{"formula": "fcc argon", "sg": "Fm-3m, cubic", "case": "pressure: 3 GPa", "xc": "DFT (LDA)", "remark": "doubtful", "hole effective mass mh* harmonically averaged over directions [mₑ]": 1.344}
{"formula": "Co3AlRu3", "sg": "R3m, rhombohedral", "xc": "DFT-r2SCAN", "remark": "not the ground state; doubtful", "atomic volume [A^3/atom]": 12.9}
{"formula": "calcium thioaluminate (CaAl2S4)", "sg": "I422, tetragonal", "xc": "evGW0@r²SCAN", "theoretical VBM–CBM gap [eV]": 5.35, "measured": "CaAl2S4 (Fddd): band gap 4.83 eV (single crystal, 13 K, optical absorption)"}
{"formula": "InTiBr6", "sg": "R-3, rhombohedral", "xc": "mBEEF", "remark": "doubtful: it includes the strain energy of another functional's geometry", "formation energy [eV per atom]": -1.11}
{"formula": "B3N2P", "sg": "Fmm2, orthorhombic", "xc": "HSE06+D3(BJ)", "theoretical Eg (direct) [eV]": 1.508, "median of the energy distribution of optical transitions [eV]": 6.215}
{"formula": "Sn4Ag3AuBa2", "sg": "P-4m2, tetragonal", "xc": "PET-OMAD-S (machine-learned potential)", "remark": "without LO-TO splitting", "highest Γ-point phonon frequency [cm^-1]": 156}
{"formula": "Ga2Fe2Ca2C", "sg": "C2/m, monoclinic", "xc": "DFT-PBEsol", "calculated density [g/cm3]": 4.897, "nearest-neighbor distance averaged over all atoms [angstrom]": 2.177, "a-axis lattice constant [angstrom]": 10.72, "b lattice parameter [angstrom]": 4.001, "c lattice constant [angstrom]": 7.099, "mean bond length between the Ga site and its 3 nearest neighbours [angstrom]": 2.361}
{"formula": "W2Ta", "sg": "P63/mmc, hexagonal", "xc": "DFT-r2SCAN", "density of states within about 0.4 eV of the Fermi energy [states/eV per atom]": 0.734, "Hill-averaged shear modulus GH [GPa]": 88.66, "polycrystalline Young's modulus (Hill) [GPa]": 239.5, "elastic modulus C11 [GPa]": 411.3, "elastic modulus C12 [GPa]": 199.0, "elastic modulus C13 [GPa]": 201.1}
{"formula": "FeRh4", "sg": "R-3m, rhombohedral", "xc": "DFT-PBEsol", "remark": "doubtful", "formation energy [eV per atom]": 0.01}
{"formula": "AlCd4Hf5", "sg": "P4/mmm, tetragonal", "case": "(001) in-plane biaxial strain of +1.5%", "xc": "mBEEF", "density of states within about 0.2 eV of the Fermi energy [states/eV per atom]": 0.880}
{"formula": "MnRhPtNi", "sg": "Pmmm", "xc": "OFR2", "density of states within about 0.2 eV of the Fermi energy [states/eV per atom]": 1.000, "avg. Fermi velocity vF [10⁵ m/s]": 3.024, "spin polarisation of the electronic states near the Fermi level [%]": 40.67, "highest spin moment of any atom [μ_B]": 3.273}
{"formula": "AlMg2NaSeS3", "sg": "Cm, monoclinic", "case": "(010) in-plane biaxial strain of -2%", "xc": "PET-OMat-S (machine-learned potential)", "elastic strain energy [meV atom⁻¹]": 2.831, "average of the two in-plane principal stresses (tension taken as positive) [GPa]": -0.924}
{"formula": "Tl6Pd", "sg": "P4/mmm, tetragonal", "xc": "SevenNet-l3i5 (machine-learned potential)", "bulk modulus B0 [GPa]": 29}
{"formula": "AuAgBr4", "sg": "C2/m, monoclinic", "xc": "PET-MAD-S 1.6+D3(BJ) (machine-learned potential)", "remark": "without LO-TO splitting", "highest Γ-point phonon frequency [cm^-1]": 231}
{"formula": "Al2InCr", "sg": "I4/mmm, tetragonal", "xc": "BEEF-vdW", "net magnetic moment μ [μB per atom]": 0.00}
{"formula": "CuZrF6", "sg": "Fm-3m, cubic", "case": "fixed ZrAuF6 cell", "xc": "DFT (LDA)", "spin polarisation of the electronic states near the Fermi level [%]": -100, "highest spin moment of any atom [μ_B]": 0.746}